DFT results

* WRu2Ni [#123], -1% uniaxial strain along [001]: hybrid DFT (HSE06) calculated band gap 0.00 eV
* CaZrIr2 [#123], -4.5% biaxial strain in the (001) plane, other dimensions held: DFT (PBEsol) (remark: doubtful) mean Fermi velocity 7.199 10⁵ m/s
* Nb2W5 [#166], +1% biaxial strain in the (0001) plane, other dimensions held: hybrid DFT (HSE06) calculated band gap 0.00 eV
* Ti6InPb [#200]: r²SCAN+rVV10 volume 18.1 Å³ per atom
* Pt2Cu3Ni3 [#69]: EAM (force field) transverse speed of sound in a polycrystal 2.148 km/s, elastic Debye temperature 317.5 K
* TiPtSi [#216], +1% biaxial strain in the (001) plane: PET-MAD-S 1.6 (machine-learned potential) energy relative to the unstrained cell 2.251 meV/atom, mean in-plane stress, positive in tension 2.215 GPa
* Ga3B4P7 [I-4m2], -2% biaxial strain in the (100) plane: DFT (r2SCAN) volume 14.6 Å³ per atom
* Pb3Hg2S3Te2 [#160]: HSE03+SOC (remark: doubtful: the gap is so narrow that the bands may be crossed or inverted) calculated band gap 0.14 eV
* Mg3Au3Ge [#166]: optB86b-vdW density of states within about 0.2 eV of the Fermi level 0.346 states/eV per atom
* ScRhPtSn [#119]: hybrid DFT (HSE06) density of states within about 0.2 eV of the Fermi level 0.182 states/eV per atom, mean Fermi velocity 4.818 10⁵ m/s
* RbYS2 [#194]: DFT-LDA volume 25.4 Å³ per atom; vs lab value: RbYS2 (R-3m): volume 26.95 Å³/atom (302 K, diffraction)
* MgZr2In [Fm-3m]: DFT-LDA density of states within about 0.2 eV of the Fermi level 0.981 states/eV per atom, mean Fermi velocity 2.610 10⁵ m/s